## β-quartz GeO2 [P6222]
LDA results
formation enthalpy: -1.80 eV/atom
lab value: GeO2 (P3121): formation enthalpy = -550 kJ/mol, or -1.9 eV/atom (298 K, thermochemical tables)

## Ba5Sr4Mg [P4/mmm]
r²SCAN results
formation enthalpy: 0.00 eV/atom

## La2Rh2Pd [Immm, No. 71]
HSE results
remark: doubtful: it includes the strain energy of another functional's geometry
formation enthalpy: -0.88 eV/atom

## YZnSn2 [P4/nmm, No. 129]
optB88-vdW results
remark: doubtful: it includes the strain energy of another functional's geometry
formation enthalpy: -0.45 eV/atom

## ordered GaAs0.8Sb0.2 [I-4m2, No. 119]
HSE results
formation enthalpy: -0.40 eV/atom

## Co4Ni3Cu3 [P3m1]
WC results
remark: doubtful: it includes the strain energy of another functional's geometry
formation enthalpy: 0.06 eV/atom

## TaNbVN3 [P3m1]
revTPSS results
remark: doubtful: it includes the strain energy of another functional's geometry
formation enthalpy: -1.18 eV/atom

## LaZn2GaGe [Imm2, No. 44]
HSE results
remark: doubtful: it includes the strain energy of another functional's geometry
formation enthalpy: -0.52 eV/atom

## Ca2PtAl3 [R-3m, No. 166]
HSE results
formation enthalpy: -0.66 eV/atom

## Co2NiRu5Ge2Si6 [P1, No. 1]
GGA-PBEsol results
formation enthalpy: -0.56 eV/atom

## Co11Pb4Si [Pm-3m, No. 221]
GGA-PBEsol results
formation enthalpy: 0.40 eV/atom

## Rb3CrH6 [Fm-3m, No. 225]
GGA-PBEsol results
formation enthalpy: -0.17 eV/atom

## Hf2Zr2VSe10 [C2/m, No. 12]
SOGGA results
remark: doubtful: it includes the strain energy of another functional's geometry
formation enthalpy: -1.14 eV/atom

## In2GaPSb2 [I-4m2, No. 119]
GGA-PBEsol results
formation enthalpy: -0.09 eV/atom

## Hg4TeSO8 [P2]
rev-vdW-DF2 results
formation enthalpy: -0.82 eV/atom

## CuGaGe3 [P3121]
GGA-PBEsol results
formation enthalpy: 0.10 eV/atom

## SnGe4Se4Te [R3m, No. 160]
PET-MAD-S 1.6 (machine-learned potential) results
formation enthalpy: -0.18 eV/atom

## Cs2Rb2Na4Se3S [I4mm, No. 107]
BLYP results
remark: doubtful: it includes the strain energy of another functional's geometry
formation enthalpy: -1.32 eV/atom

## LaYSc2O6 [Pmn2_1, No. 31]
MACE-MPA-0 (machine-learned potential) results
formation enthalpy: -3.68 eV/atom

## β-FeB [Pnma, No. 62]
GGA-PBEsol results
formation enthalpy: -0.43 eV/atom
lab value: formation enthalpy = -71.13 kJ/mol (298 K)

## Ta2Pd [Fmmm, No. 69]
rev-vdW-DF2 results
remark: doubtful: it includes the strain energy of another functional's geometry
formation enthalpy: -0.24 eV/atom

## CaMgAgAu4 [I-4m2, No. 119]
LDA results
remark: doubtful: it includes the strain energy of another functional's geometry
formation enthalpy: -0.50 eV/atom

## Pd4Si [P4/nbm, No. 125]
r²SCAN results
formation enthalpy: -0.46 eV/atom

## Pt2Ag3 [R-3m, No. 166]
PET-MAD-S 1.6 (machine-learned potential) results
formation enthalpy: -0.04 eV/atom

## Pd2Cu2InSn [I4mm, No. 107]
r²SCAN results
formation enthalpy: -0.25 eV/atom

## Co3Al4 [R-3m, No. 166]
LDA results
remark: doubtful: it includes the strain energy of another functional's geometry
formation enthalpy: -0.51 eV/atom

## YPtGa4 [Cmcm]
PET-MAD-S 1.6 (machine-learned potential) results
formation enthalpy: -0.71 eV/atom

## Ni8Zn5HgGe2 [Cmmm, No. 65]
GGA-PBEsol results
formation enthalpy: -0.20 eV/atom

## Ti3Pt2NiSi3 [Imm2, No. 44]
r2SCAN+rVV10 results
formation enthalpy: -0.95 eV/atom

## Ti4GeC2Bi [P-6m2, No. 187]
PET-OMat-S (machine-learned potential) results
formation enthalpy: -0.67 eV/atom

## B3N2As [R32, No. 155]
LDA results
remark: doubtful: it includes the strain energy of another functional's geometry
formation enthalpy: -0.62 eV/atom

## Cu2Sb2Se5 [C2/m]
r2SCAN+D3(BJ) results
formation enthalpy: -0.16 eV/atom